Simulation summary

FrYCdS3 [#63] was studied in r2SCAN+SOC, where its r2SCAN band gap with spin-orbit coupling equals 3.11 eV.

BaAlH5 [#33] was studied in r2SCAN+SOC, where its r2SCAN band gap with spin-orbit coupling equals 3.18 eV.

Within r2SCAN+SOC, LiAgCl2 [#122] is found to have a r2SCAN band gap with spin-orbit coupling of 3.01 eV.

Within r2SCAN+SOC, MgHgSe2 [#160] is found to have a r2SCAN band gap with spin-orbit coupling of 0.58 eV.

SrSb2F10 [#9] was studied in r2SCAN+SOC, where its r2SCAN band gap with spin-orbit coupling equals 3.98 eV.

ZnCo2S4 [#227] was studied in r2SCAN+SOC, where its r2SCAN band gap with spin-orbit coupling equals 0.96 eV.

C4H12B10O4 [#2] was studied in r2SCAN+SOC, where its r2SCAN band gap with spin-orbit coupling equals 4.95 eV.

SiI2Br [#12] was studied in r2SCAN+SOC, where its r2SCAN band gap with spin-orbit coupling equals 3.14 eV.

KMo2O6F [C2/c] was studied in r2SCAN+SOC, where its r2SCAN band gap with spin-orbit coupling equals 3.20 eV.

RhOF [#59] was studied in r2SCAN+SOC, where its r2SCAN band gap with spin-orbit coupling equals 0.56 eV.

Within r2SCAN+SOC, BaTiSe3 [#9] is found to have a r2SCAN band gap with spin-orbit coupling of 0.24 eV. Experimentally, BaTiSe3 (P31c) has a band gap of 0.2 eV (lowest absorption edge in polarised infrared transmission).

Cu2CdGeTeS3 [#8] was studied in r2SCAN+SOC, where its r2SCAN band gap with spin-orbit coupling equals 0.48 eV.

Within r2SCAN+SOC, C18H8S6 [#14] is found to have a r2SCAN band gap with spin-orbit coupling of 1.73 eV.

RbNa3Cu2P2 [#6] was studied in r2SCAN+SOC, where its r2SCAN band gap with spin-orbit coupling equals 0.69 eV.

Within r2SCAN+SOC, BaCu2Te2 [#62] is found to have a r2SCAN band gap with spin-orbit coupling of 0.66 eV.

SrSn2F6 [#15] was studied in r2SCAN+SOC, where its r2SCAN band gap with spin-orbit coupling equals 4.02 eV.

Within r2SCAN+SOC, RaSn2O2(OH)2 [P21/m] is found to have a r2SCAN band gap with spin-orbit coupling of 2.31 eV.

Sr2LuTaO6 [P21/c] was studied in r2SCAN+SOC, where its r2SCAN band gap with spin-orbit coupling equals 3.99 eV.

Within r2SCAN+SOC, GeH2At2 [#12] is found to have a r2SCAN band gap with spin-orbit coupling of 1.30 eV.

HgZr4S8 [R-3m] was studied in r2SCAN+SOC, where its r2SCAN band gap with spin-orbit coupling equals 0.14 eV.

KBaI2Br [#63] was studied in r2SCAN+SOC, where its r2SCAN band gap with spin-orbit coupling equals 3.73 eV.

Within r2SCAN+SOC, delafossite CuScO2 [#166] is found to have a r2SCAN band gap with spin-orbit coupling of 2.45 eV. In experiments on CuScO2 (R-3m), the optical gap is 3.88 eV (3-layer polytype, powder, UV-vis absorption spectra).

Within r2SCAN+SOC, C17H19NO2S [Cc] is found to have a r2SCAN band gap with spin-orbit coupling of 3.15 eV.

NaNiPaSe3 [#63] was studied in r2SCAN+SOC, where its r2SCAN band gap with spin-orbit coupling equals 0.36 eV.